Computed values

| Compound | Symmetry | System | Method | Remark | Computed energy gap [eV] | experimental value |
|---|---|---|---|---|---|---|
| β-SeCl4 | - | - | DFT-PBEsol | - | 3.0 | - |
| CdSiP2 | No. 122 | using the r²SCAN-relaxed structure | HISS | - | 2.3 | band gap 2.2 eV (chalcopyrite, 298 K) |
| calciotantite (Ta4CaO11) | - | using the r²SCAN-relaxed structure | DFT-HSE06 | - | 5.1 | band gap 4.5 eV (optical transmission) |
| Sn2P2Se6 | P21/c | on the r2SCAN+rVV10 structure | an optimally tuned hybrid with spin-orbit coupling | - | 1.8 | band gap 1.73 eV (single crystal) |
| ZnSm2BaO5 | No. 62 | - | r2SCAN+rVV10 | 4f levels left out | 3.5 | - |
| FeSi-type OsSi | P213 | on the r2SCAN structure | PBE0 | - | 1.8 | band gap 0.34 eV (cubic FeSi type, 300 K) |
| alpha-CuSCN | - | using the r²SCAN-relaxed structure | DFT-HSE06 | - | 3.7 | CuSCN (phase not stated): band gap 3.4 eV (p-type) |
| hexagonal GaN | - | using the r²SCAN-relaxed structure | G0W0@r2SCAN | - | 3.5 | band gap 3.4 eV (bulk) |